compound  symmetry  system  expt.  functional  remark  result
Co2Si  Fm-3m  -  -  r2SCAN  -  lowest optical phonon at the zone centre (negative if imaginary) 238.7 cm⁻¹
BaSrSi  F-43m  -  -  r2SCAN  -  calculated smallest direct gap 0.355 eV
Cd2SnS2Te  P3m1, no. 156  -  -  r2SCAN  -  volume 31.4 Å³ per atom
AlHf4N4  I4/m  at 8 GPa  -  PBEsol  -  lowest optical phonon at the zone centre (negative if imaginary) 137.8 cm⁻¹
PbGe8Si3  P3m1, no. 156  -  -  HSE06  -  elastic constant C44 41.54 GPa; Poisson's ratio (Hill average) 0.214; longitudinal speed of sound in a polycrystal 5.146 km/s; transverse speed of sound in a polycrystal 3.103 km/s; elastic Debye temperature 357.1 K
MgZnGeSe2S2  C2, no. 5  -  -  r2SCAN  doubtful  hole mass (harmonic mean over directions) 0.491 m_e
KAg2PO3S  Cm  on the lattice of KNa2PO3S  -  HSE06  -  calculated smallest direct gap 3.590 eV
Zr3CuGa5  P-62m, no. 189  -  -  PET-OMat-S (machine-learned potential)  -  formation energy -0.49 eV per atom
scandium vanadate  Cmcm, no. 63  -  ScVO4 (I41/amd): optical gap = 3.49 eV (77 K, lowest band of the luminescence excitation spectrum)  HSE06  -  calculated band gap 4.71 eV
In2PdNi  P4/mmm, no. 123  applied [001]–[100] shear of +2.25%  -  HSEsol  -  lowest optical phonon at the zone centre (negative if imaginary) 58.45 cm⁻¹
TaCuGe2  P4/nmm  -  -  r2SCAN  -  volume 15.1 Å³ per atom
scandium dioxide  P-1, no. 2  uniaxial [001] strain of +1%  -  r2SCAN  -  longest distance from Sc to its first shell of neighbours 2.314 Å; mean transverse strain -0.329 %